| Compound | Symmetry | Case | Method | V/N [Å³/atom] | experimental value |
|---|---|---|---|---|---|
| ordered Ba₀.₇₅Sr₀.₂₅GaSi | P-6m2 | under uniaxial strain of -1.5% in the [0001] direction | PET-MAD-S 1.6 (machine-learned potential) | 25.5 | - |
| Y₂Si₂Se₇ | C2/m | - | PBEsol | 27.3 | - |
| Mn2FeSi3 | Cmmm | - | r²SCAN | 13.5 | - |
| ordered Sc₀.₅Ga₀.₅N | R-3m | - | PET-OMat-S (machine-learned potential) | 10.7 | - |
| La-Pd-Cu compound La₂PdCu | Amm2 | - | MS1 | 25.1 | - |
| scheelite zirconium germanate | - | (100)-plane biaxial strain: +0.8% | PET-OMAD-S (machine-learned potential) | 10.5 | unstrained ZrGeO4 (I41/a): volume = 10.41 Å³/atom (diffraction) |
| elpasolite Cs2KInF6 | Fm-3m | - | r²SCAN | 19.9 | - |
| Rh-Co compound RhCo₄ | I4/m | - | PBEsol | 11.2 | - |